With evGW0@r2SCAN, we obtain for ditin trioxide (C2/m) a calculated band gap of 2.60 eV.
With r2SCAN+rVV10, we obtain for Ba3Sb2O8 (R-3m) (+2.4% biaxial strain in the (0001) plane, other dimensions held) an energy relative to the unstrained cell of 8.722 meV/atom and a mean in-plane stress, positive in tension of 3.189 GPa.
With PET-OMat-S (machine-learned potential), we obtain for AuInAg₂ (P4/mmm) (remark: without LO-TO splitting) a highest zone-center phonon frequency of 134 cm⁻¹.
With PBEsol, we obtain for lithium zinc orthophosphate (I4̄) (uniaxial strain ∥ [100]: -1%) a lowest optical phonon at the zone centre (negative if imaginary) of 164.9 cm⁻¹, a mean electronic relative permittivity of 2.753 and a long-wavelength refractive index (mean over directions) of 1.659.
With r2SCAN, we obtain for Ag₂Al₂STeSe₂ (C2) (ε_biax = +1% in the (001) plane, all other strains zero) a static dielectric constant of 8.9.
Calculations on InAuNiSn (P3m1) (+0.75% biaxial strain parallel to (112̄0)) with r2SCAN yield a lattice constant a of 4.165 Å, a lattice constant c of 5.277 Å, a density of 10.34 g/cm³, a mean distance to the nearest neighbour of 2.632 Å, a shortest distance from In to its first shell of neighbours of 2.661 Å and a longest distance from In to its first shell of neighbours of 2.821 Å.
Calculations on YBi₃O₂S₄ (Cm) with PBEsol yield a hole mass (harmonic mean over directions) of 0.754 m_e, a shear modulus (Hill average) of 27.52 GPa, a Young's modulus (Hill average) of 73.65 GPa, a highest zone-centre vibration of the computed cell of 478.0 cm⁻¹, a Poisson's ratio (Hill average) of 0.338 and a longitudinal speed of sound in a polycrystal of 3.988 km/s.
Calculations on Nb₄Si₃GeS₄ (I4̄2m) with r2SCAN+rVV10 (remark: without LO-TO splitting) yield a highest zone-center phonon frequency of 467 cm⁻¹.
Calculations on Ca4Cu3AuGa2 (Cm) (+1% biaxial strain in the (001) plane) with r2SCAN+SOC yield a volume of 21.4 Å³ per atom.
With rev-vdW-DF2, we obtain for Cs₃Rb₂CuSb₂ (R3̄m) a calculated smallest direct gap of 1.104 eV.
Calculations on Zn2SnTeSe3 (Cm) with HISS+SOC yield a volume of 27.1 Å³ per atom.
With r2SCAN+SOC, we obtain for MgCu₂SiTe₃Se (Cm) a hole mass (harmonic mean over directions) of 0.271 m_e.
With HSE06, we obtain for Cs2ZrCl6 (P-3m1) (+0.5% uniaxial strain along [1-100]) a calculated band gap of 5.04 eV. When Cs2ZrCl6 (Fm-3m) is measured, the optical gap is 4.77 eV (nanostructure, UV-visible absorption onset).
With HSE06, we obtain for AuSn₂Sb (R3̄m) a volume of 25.8 Å³ per atom.
Calculations on CsKPt3Se4 (Fmm2) with PBEsol yield a bulk modulus of 18 GPa.
Calculations on In₃BNSb₃ (R3m) with r2SCAN+SOC yield a volume of 25.2 Å³ per atom.
With rMS-RPBEl, we obtain for ScMoN₃ (Ama2) (ε_biax = +4.5% in the (100) plane, all other strains zero) an energy relative to the unstrained cell of 33.88 meV/atom and a mean in-plane stress, positive in tension of 8.222 GPa.
With r2SCAN+D3(BJ), we obtain for AsOF (Pna2₁) (remark: without LO-TO splitting) a highest zone-center phonon frequency of 804 cm⁻¹.
Calculations on TaPt₂ (Immm) with MS-PBEl yield a volume of 15.5 Å³ per atom. In the lab, TaPt2 (Cmcm) shows a volume of 15.90 Å³/atom (diffraction).
With PBEsol, we obtain for CsSnF₂Br (Cm) a volume of 29.7 Å³ per atom.
Calculations on ZrPtSe₂Te₂ (C2/m) with HSE06 yield a calculated band gap of 0.00 eV.
Calculations on Cd₂PAt (I4̄2d) with r2SCAN-L yield a formation energy of -0.40 eV per atom.
With PBEsol, we obtain for ZrWV₄ (F4̄3m) a density of states within about 0.2 eV of the Fermi level of 1.458 states/eV per atom, a shear modulus (Hill average) of 29.46 GPa, a Young's modulus (Hill average) of 84.22 GPa, an elastic constant C11 of 230.9 GPa, an elastic constant C12 of 182.0 GPa and an elastic constant C44 of 33.39 GPa.
Calculations on TiTaB₂ (Amm2) with SevenNet-l3i5 (machine-learned potential) yield a formation energy of -0.87 eV per atom.